Computed values

TASK predicts that ordered SrSe0.5Te0.5 in No. 160 has a calculated band gap of 3.3 eV.
HISS gives IrLaCaSr2 in No. 123 a calculated band gap of 0.0 eV.
HSE12+SOC predicts that Y2NBi in No. 129 ((110)-plane biaxial strain: +2%) has a calculated band gap of 0.0 eV.
HISS gives CdSr2B2O6 in No. 12 a calculated band gap of 6.0 eV.
HSEsol+SOC predicts that Al4GaAuSc in No. 123 has a calculated band gap of 0.0 eV.
LDA gives ordered Mg0.25Zn0.75Te in No. 215 ((110)-plane biaxial strain: -3%) a calculated band gap of 1.3 eV. Experiment gives unstrained Mg0.25Zn0.75Te (alloy, F-43m) a band gap of 2.4 eV (UV-vis-NIR transmittance).
AM05 gives Ag4PtNb in No. 216 a calculated band gap of 0.0 eV.
PBEsol+DMFT predicts that Ti3Ag5 in Amm2 has a calculated band gap of 0.0 eV.
HSE06 predicts that TiRb2Br2Cl4 in No. 139 has a calculated band gap of 3.0 eV.
HSEsol predicts that magnesium aluminate spinel has a calculated band gap of 7.1 eV.
HSE06 gives BaPdS2O6 in C2/c a calculated band gap of 3.0 eV.
r²SCAN-L predicts that Ir3Rb2CsTe6 in No. 8 has a calculated band gap of 1.0 eV.
PBEsol predicts that HfSnSi2O8 in No. 10 (at the lattice parameters of SnGeSi2O8) has a calculated band gap of 2.2 eV.
evGW0@PBEsol gives ordered Zr0.5Ti0.5O2 in No. 5 ((001)-plane biaxial strain: +3%) a calculated band gap of 5.2 eV. Experiment gives unstrained Zr0.5Ti0.5O2 (alloy, Pbcn) a band gap of 3.65 eV (diffuse reflectance at room temperature).
SOGGA gives Al2GaP3 in No. 119 (uniaxial strain ε = +1.2% along [001]) a calculated band gap of 1.3 eV.
LAK gives Cd4SeSPo2 in No. 82 a calculated band gap of 0.3 eV.
DD-r²SCANH gives AsSb3STe5 in R3m a calculated band gap of 0.5 eV.
HSE06 predicts that Al3AgPtRu in No. 38 has a calculated band gap of 0.0 eV.
optB88-vdW gives B1 chromium monocarbide ((110)-plane biaxial strain: +0.8%) a calculated band gap of 0.0 eV.
PBEsol predicts that ZnPt2ScLa in No. 119 has a calculated band gap of 0.0 eV.
N12-SX predicts that Sc4PAsSb2 in No. 10 has a calculated band gap of 0.0 eV.
LDA predicts that Cs2BaCd2Se4 in C2/m (+2.4% uniaxial strain along [100]) has a calculated band gap of 1.2 eV.
HISS predicts that AuSn in Pnma has a calculated band gap of 0.0 eV. As measured, AuSn (B8_1, P63/mmc) has a band gap of 0 eV (a metal, no gap).
HSE06 gives CuCaP in No. 194 (remark: doubtful) a calculated band gap of 0.5 eV. Experimentally, CuCaP (hexagonal, planar Cu-P sheets, P63/mmc) has a band gap of 0.9 eV (film, optical transmission and reflection).